| formula | symmetry | system | theory | calculated min. direct gap [eV] | observed |
|---|---|---|---|---|---|
| SnSi3 | Fmm2 | - | r2SCAN0 | 1.651 | - |
| anti-La2O3-type Mg$_{3}$Sb$_{2}$ | - | -1.5% equibiaxial strain in (0001) | GW (G0W0 from LDA) | 1.871 | - |
| BeF$_{2}$ | Fm-3m | - | LDA | 7.824 | - |
| zinc-blende GaAs | F-43m | - | HSEsol | 1.190 | band gap 1.42 eV (zincblende, 300 K, spectroscopic ellipsometry) |
| ZnTe | F-43m | - | r2SCAN+rVV10 | 1.826 | band gap 2.26 eV (298 K) |
| Ga2AlN3 | P3m1 | +1% biaxial strain in the (0001) plane | PBE0@PBE | 4.194 | Ga2AlN3 (alloy, P63mc): band gap 4.09 eV (film, photoluminescence peak) |
| GaBPSb | P3m1 | ε = -4.5% along [0001], all other strain components zero | GGA-PBE | 0.504 | - |
| CaGaSiH | P3m1 | - | r²SCAN | 1.601 | - |
| 3R-CuRhO$_{2}$ | - | - | GGA-PBEsol | 0.998 | - |
| wurtzite ZnO | - | +2% [0001] uniaxial strain | LDA+U | 1.152 | unstrained ZnO (P63mc): band gap 3.2 eV (bulk) |
| ordered In$_{0.5}$Al$_{0.5}$P | P3m1 | in the GaAlP$_{2}$ lattice | PBE0@PBE | 3.431 | In0.5Al0.5P (alloy, F-43m): smallest direct gap 2.69 eV (film, 5 K) |
| rock-salt MgS | - | [110]–[001] shear strain: +3% | HSE06@PBE | 4.796 | - |